Calculated properties

[BEEF-vdW] Ir5Nb (space group #10): average volume per atom = 15.1 Å^3/atom
[SevenNet-0+D3(BJ) (machine-learned potential)] LaSb2O4Br (space group #123): average volume per atom = 17.1 Å^3/atom
[GGA-PBEsol] BSiGeAs (space group P-4): average volume per atom = 16.9 Å^3/atom
[r²SCAN] MnHf4 (space group #87): average volume per atom = 19.7 Å^3/atom
[GGA-PBEsol] MgHfIr2 (space group P4/mmm): average volume per atom = 15.9 Å^3/atom
[PET-OMAD-S (machine-learned potential)] MoSi2 (space group #62): average volume per atom = 13.9 Å^3/atom; vs experiment: MoSi2 (I4/mmm): volume 13.42 Å³/atom (diffraction)
[PET-OMAD-S (machine-learned potential)] IrScY (space group #62) (remark: doubtful: it relaxed to a cell whose proportions differ from the given one's by over 8%): average volume per atom = 21.1 Å^3/atom
[r²SCAN] ordered Sc2Te2.75Se0.25 (space group #5): average volume per atom = 29.9 Å^3/atom
[HSE06+D3] SnHf2S6 (space group #162): average volume per atom = 23.2 Å^3/atom
[GGA-PBEsol] Ag2SnTe3 (space group Fdd2): average volume per atom = 32.4 Å^3/atom
[PET-OMat-S (machine-learned potential)] SnFeAg2Se4 (space group #31) (remark: not the ground state): average volume per atom = 26.9 Å^3/atom
[MACE-MPA-0 (machine-learned potential)] MnFe3Co3 (space group Fmm2): average volume per atom = 11.5 Å^3/atom